Nb4FeGe (P4/mcc)
functional: GGA-PBE
net spin moment: 0.0 μ_B/atom

beta-CrHO2 (Pmn21, #31)
functional: r²SCAN
remark: not the ground state
net spin moment: 0.8 μ_B/atom

Co3Pt2Cu3 (P4mm), -3% biaxial strain in the (001) plane
functional: GGA-PBE
net spin moment: 0.7 μ_B/atom

tetragonal ordered Sr0.5Ca0.5RuO3 (I-42m, #121)
functional: HSE
net spin moment: 0.4 μ_B/atom

orthorhombic FeSe (Cmme, #67), +1.5% biaxial strain parallel to (001)
functional: HSE
net spin moment: 0.0 μ_B/atom

orthorhombic Al4Co2IrNi (Pmmm, #47)
functional: r²SCAN
net spin moment: 0.2 μ_B/atom

rhombohedral FeO3Tl (R-3c, #167), -3% biaxial strain parallel to (10-10)
functional: revTPSS
net spin moment: 0.6 μ_B/atom

tetragonal CrN (I4/mmm, #139), uniaxially strained by +2% along [001]
functional: r²SCAN+rVV10
net spin moment: 0.0 μ_B/atom

monoclinic Nb2NiO8Zr (P2, #3)
functional: PBE+U
net spin moment: 0.2 μ_B/atom

rhombohedral Mn2OTe (R-3m, #166)
functional: SCAN
net spin moment: 0.0 μ_B/atom

cubic Co6Lu3Si2 (Im-3m, #229)
functional: GGA-PBE
net spin moment: 0.4 μ_B/atom

tetragonal Mn3Sn (I4/mmm, #139)
functional: GGA-PBE
net spin moment: 0.3 μ_B/atom

D03 Fe3Ga
functional: vdW-DF-C09
net spin moment: 1.5 μ_B/atom

tetragonal Ba2FeO6Ta (P4/mmm, #123), -3% biaxial strain parallel to (001)
functional: rev-vdW-DF2+U
remark: not the ground state
net spin moment: 0.5 μ_B/atom

C14 Laves phase Fe2Nb, +2% biaxial (0001) strain at constant perpendicular cell length
functional: GGA-PBE
net spin moment: 0.9 μ_B/atom

Fe2PtPd (P4/mmm), -3% biaxial strain in the (100) plane
functional: r²SCAN
net spin moment: 1.7 μ_B/atom

NdAu2Ge2 (I4/mmm), on the lattice of NdAu2Si2
functional: rSCAN
net spin moment: 0.7 μ_B/atom

L10 FePd (P4/mmm), spins ferromagnetic
functional: r²SCAN
net spin moment: 1.7 μ_B/atom
expt.: FePd (alloy, Fm-3m): saturation moment per atom = 1.685 μB (magnetic induction)

Gd4Rh4Si3 (C2/c)
functional: PBE+U
net spin moment: 2.6 μ_B/atom

monoclinic IMnPZn (Cm, #8), +2.25% biaxial strain parallel to (010)
functional: GGA-PBEsol
net spin moment: 0.0 μ_B/atom

Ca2VTaO6 (P21/m)
functional: PBE+U
net spin moment: 0.0 μ_B/atom

hexagonal As2EuIn2 (P63/mmc, #194), uniaxially strained by +1% along [1-100]
functional: GGA-PBEsol
net spin moment: 1.4 μ_B/atom
expt.: unstrained As2EuIn2 (hexagonal, P63/mmc): saturation moment per atom = 1.4 μB (single crystal, in a saturating field, 5 K, SQUID magnetisation)

CoPb2TeO6 (Fm-3m)
functional: WC
remark: not the ground state
net spin moment: 0.3 μ_B/atom

rhombohedral CrMoN3W (R32, #155)
functional: GGA-PBEsol
net spin moment: 0.2 μ_B/atom